DFT results

1. CuAgCl2 [P-4m2]: GFN1-xTB (tight binding) (remark: doubtful: it relaxed to a cell whose proportions differ from the given one's by over 8%) volume 23.8 Å3/atom
2. IrCu₂Ti [F4̄3m]: DFT-PBEsol volume 13.2 Å3/atom
3. Nb₂O₅ [P2₁/m]: PBE+D3(BJ) volume 12.9 Å3/atom [experiment: Nb2O5 (C2/c): volume = 11.91 Å³/atom (diffraction)]
4. CaMg₄Y [P6̄m2], +0.8% isotropic strain within the (0001) plane: DFT-PBEsol volume 26.6 Å3/atom